Computed values

crystal, symmetry, system, measured, functional, result
YRh3C (yttrium rhodium carbide), #221, -, a = 4.126 Å (powder), DFT (PBEsol), length of lattice vector a 4.122 angstrom; ρ 9.712 g/cc; mean nearest-neighbor separation 2.232 angstrom
PdNiGeSi, Pmc21, -1.2% uniaxial strain along [100], -, DFT-LDA, length of lattice vector a 3.375 angstrom; lattice constant b 5.938 angstrom; lattice parameter c 5.399 angstrom; ρ 8.159 g/cc; mean nearest-neighbor separation 2.334 angstrom; minimum distance from Si to its nearest neighbors 2.316 angstrom
NiZn5O6, P3m1, +1% biaxial strain in the (0001) plane, -, DFT (PBEsol), length of lattice vector a 3.258 angstrom; lattice parameter c 15.41 angstrom; ρ 5.647 g/cc; mean nearest-neighbor separation 1.967 angstrom; minimum distance from Zn to its nearest neighbors 1.973 angstrom; first-shell Zn bond distance (max.) 2.000 angstrom
AgCuNiSn intermetallic, #25, -3% uniaxial strain along [001], -, DFT (PBE), length of lattice vector a 4.520 angstrom; lattice constant b 5.522 angstrom; lattice parameter c 4.960 angstrom; ρ 9.358 g/cc; mean nearest-neighbor separation 2.687 angstrom; minimum distance from Cu to its nearest neighbors 2.701 angstrom
CsSnIBr2, P4/mmm, -2% uniaxial strain along [110], -, DFT (r2SCAN), length of lattice vector a 5.823 angstrom; lattice parameter c 6.265 angstrom; ρ 4.210 g/cc; mean nearest-neighbor separation 3.184 angstrom; minimum distance from Sn to its nearest neighbors 2.912 angstrom; first-shell Sn bond distance (max.) 3.132 angstrom
PbBi6Te10 (lead bismuth telluride), #166, -1.5% biaxial strain in the (0001) plane, "unstrained PbBi6Te10 (R-3m): a = 4.401, c = 102.538 Å (powder X-ray diffraction)", PBE+D3(BJ), length of lattice vector a 4.336 angstrom; lattice parameter c 103.5 angstrom; ρ 8.093 g/cc; mean nearest-neighbor separation 3.100 angstrom; minimum distance from Te to its nearest neighbors 3.051 angstrom; first-shell Te bond distance (max.) 3.231 angstrom
CoNi3Si8 (cobalt nickel silicide), #47, -2% biaxial strain in the (001) plane, -, DFT (PBE), length of lattice vector a 3.752 angstrom; lattice constant b 5.293 angstrom; lattice parameter c 7.782 angstrom; ρ 4.940 g/cc; mean nearest-neighbor separation 2.309 angstrom; minimum distance from Si to its nearest neighbors 2.302 angstrom
magnesium aluminum oxide, #160, -, "MgAl2O4 (spinel, Fd-3m): density = 3.583 g/cm³", DFT (PBEsol), length of lattice vector a 5.704 angstrom; lattice parameter c 14.09 angstrom; ρ 3.570 g/cc; mean nearest-neighbor separation 1.868 angstrom; shortest Al–X distance (X any atom) 1.823 angstrom